Calculated properties

When WAlN₂(112̄0) surface (space group No. 156) (4.5 Å thin film) is calculated with rSCAN, the density of states within about 0.2 eV of the Fermi energy is 0.221 states/eV per atom.
When Hf₂S₃Se (space group No. 8) is calculated with rVV10 (remark: without LO-TO splitting), the highest-frequency Γ mode without LO–TO splitting is 311 1/cm.
We ran PBEsol on ZnCd₃O₄ (space group No. 221) and found that its cell volume per atom is 12.4 Å3/atom.
When MgIn₂TiN₄(112̄0) surface (space group No. 187) (5.3 Å thin film) is calculated with PBEsol, the average nearest-neighbor distance ⟨dNN⟩ is 2.007 Å, the slab thickness d between the centres of the outermost atoms is 3.926 Å and the smallest interatomic separation is 1.806 Å.
When chalcopyrite zinc silicon diarsenide is calculated with PBE, the bulk modulus B is 67 GPa.
We ran PBE on GeSi₄C(010) surface (space group No. 8) (3.6 Å thin film) and found that its CBM depth below vacuum is 4.25 eV.
We ran PBEsol on zinc incorporated on the aluminum sublattice (next to 8 Al and 4 Mg) in MgAl₃ (space group No. 65) (1 out of 24) and found that its unit cell dimension a is 5.803 Å, its cell length b is 8.169 Å, its unit-cell edge length c is 2.945 Å, its avg. dopant–NN distance (12 neighbors) is 2.899 Å and its relative change in volume per atom is -0.331 %.
When α2-trititanium aluminide is calculated with PBEsol, the cell volume per atom is 16.1 Å3/atom. When it is measured, the volume is 16.72 Å³/atom (300 K, diffraction).